First-principles data

We ran MACE-MPA-0 (machine-learned potential) on Ta<sub>5</sub>TiC<sub>6</sub> (space group Cmmm) (remark: without LO-TO splitting) and found that its highest phonon wavenumber at q = 0 (without LO–TO splitting) is 638 1/cm. When ordered Cd<sub>0.5</sub>Zn<sub>0.5</sub>Te (space group P3m1) is calculated with GGA-PBE (remark: without LO-TO splitting), the highest phonon wavenumber at q = 0 (without LO–TO splitting) is 183 1/cm. When B<sub>2</sub>NP (space group R3m) is calculated with SevenNet-0 (machine-learned potential) (remark: without LO-TO splitting), the highest phonon wavenumber at q = 0 (without LO–TO splitting) is 936 1/cm. When tetragonal rutile SnO<sub>2</sub> is calculated with MACE-MPA-0 (machine-learned potential) (remark: without LO-TO splitting), the highest phonon wavenumber at q = 0 (without LO–TO splitting) is 706 1/cm. When it is measured, the highest zone-centre phonon is 779.5 cm⁻¹ (rutile, powder, 80 K, Raman spectroscopy).